Calculated properties

Y2TaNbO8 in P2, at 8 GPa by r²SCAN (remark: doubtful: the k-points may have missed a band edge, or a crossing of bands) -> CBM effective mass 3.82 mₑ
SnPbO2 in Pmn21 by GGA-PBE -> calculated minimum vertical band gap 1.673 eV
LaAlO3 in I4/mcm, +4.5% shear strain between [110] and [001] by r²SCAN (remark: doubtful) -> harmonic mean of the directional hole effective masses 1.013 mₑ
CdSnO3 in C2/m by mBJ -> CBM effective mass 0.29 mₑ
Sr2ZnBi2 in Ibam, +2.4% uniaxial strain along [001] by r²SCAN -> distance from Bi to its farthest first-shell neighbor 2.839 Å, avg. transverse strain εT -0.479 %
SrPbZr2O6 in P4/mmm by r²SCAN (remark: doubtful) -> unit-cell parameter c 8.309 Å
CaHgFe4O8 in R3m by PET-OMat-S (machine-learned potential) -> modulus of rigidity (Hill average) 50.28 GPa, VRH Young's modulus 132.8 GPa, single-crystal elastic constant C11 199.1 GPa, single-crystal elastic constant C12 90.79 GPa, single-crystal elastic constant C13 82.79 GPa, single-crystal elastic constant C33 198.0 GPa
GaAl3AsSb3 in Cm, +2% biaxial strain in the (100) plane by GW (G0W0 from PBE) -> calculated minimum vertical band gap 0.675 eV
LiC in Immm by GGA-PBEsol -> cell length a 3.573 Å, cell parameter along the b axis 4.808 Å, unit-cell parameter c 5.307 Å, mass density 1.381 g/cm³, mean nearest-neighbour (NN) spacing 1.719 Å, shortest interatomic distance involving Li 2.180 Å; vs experimental value: a = 3.656, b = 4.834, c = 5.442 Å (single crystal, powder X-ray diffraction, on the paper's own axes), density 1.31 g/cm³ (orthorhombic, X-ray)
ZrZn2Al in P4/mmm by revPBE -> E_form -0.39 eV per atom
Ba2BiTaO6 in C2/m by GGA-PBE -> E_form -2.57 eV per atom
NaCl-type TcN by GGA-PBE -> electronic DOS in a window of about ±0.2 eV centered on the Fermi energy 1.056 states/eV per atom, mean Fermi velocity ⟨vF⟩ 4.039 10⁵ m/s, energy per atom referenced to the NiAs-type structure 419.5 meV per atom
gamma′-TaCo3 by GGA-PBEsol -> calculated energy gap 0.00 eV
Ni7AuIn4 in P-6m2, at 4 GPa by GGA-PBE -> calculated energy gap 0.00 eV
alpha-Zr in P63/mmc by PET-MAD-S 1.6 (machine-learned potential) -> total energy with respect to the body-centered cubic phase -103.3 meV per atom
Ga2In2PAs3 in Cm by GGA-PBEsol -> mean In-site bond distance (CN = 4) 2.579 Å
La2CoP2Se in P-6m2 by MACE-MPA-0 (machine-learned potential) (remark: without LO-TO splitting) -> highest optical phonon frequency at Γ 455 cm^-1
Ga3AsSb2 in I-4m2 by GGA-PBE -> volume per atom 27.9 Å^3/atom
HfMn6Sn4Ge2 in P6/mmm by SCAN -> electronic DOS in a window of about ±0.4 eV centered on the Fermi energy 0.463 states/eV per atom, spin polarization around the Fermi energy -12.30 %, maximum atom-resolved spin moment 2.587 Bohr magnetons
FeNiB2 in Amm2, -2.4% biaxial strain in the (001) plane by MACE-MPA-0 (machine-learned potential) -> volume per atom 7.6 Å^3/atom
BN in P-6m2 by r2SCAN+rVV10 -> volume per atom 8.8 Å^3/atom; vs experimental value: BN (F-43m): volume 5.91 Å³/atom (diffraction)
NiCuAl4 in P4/mmm, on the lattice of AgCuAl4 by DFT-LDA -> electronic DOS in a window of about ±0.2 eV centered on the Fermi energy 0.390 states/eV per atom
MgCu2-type ScAl2 by GGA-PBE (remark: without LO-TO splitting) -> highest optical phonon frequency at Γ 460 cm^-1
Sn2GeSi in P-4m2 by r²SCAN -> lowest q = 0 optical phonon frequency ν_opt (minus sign if imaginary) 62.02 cm^-1
GaAl in C2/m, +2% biaxial strain in the (001) plane by DFT-LDA (remark: doubtful: the k-mesh, or the interpolation on it, may be too coarse) -> electronic DOS in a window of about ±0.2 eV centered on the Fermi energy 0.375 states/eV per atom
wurtzite SiGe in P63mc, -2.25% uniaxial strain along [1-100] by PW91 -> volume per atom 21.7 Å^3/atom
InPS4 in I-4, -3% uniaxial strain along [001] by PBE0@PBE -> calculated energy gap 4.07 eV; vs experimental value: unstrained InPS4 (I-4): band gap 3.44 eV
face-centered cubic Ni by GGA-PBE -> net magnetization 0.63 Bohr magnetons per atom; vs experimental value: saturation moment per atom 0.616 μB (near 0 K)
CuAlSSe in R3m by r²SCAN -> E_form -0.79 eV per atom
Sb2S3, sheet, on the lattice of Sb2Se3 by HSE06@PBE -> IP 5.72 eV
YGa2AlN4 in Pm, -1.6% biaxial strain in the (001) plane by DFT-LDA -> distance from Y to its farthest first-shell neighbor 2.268 Å, lattice strain Δd/d0 of the (001) planes 1.455 %
Hf2NS in P4/mmm by PET-OMAD-S (machine-learned potential) -> lowest q = 0 optical phonon frequency ν_opt (minus sign if imaginary) -58.38 cm^-1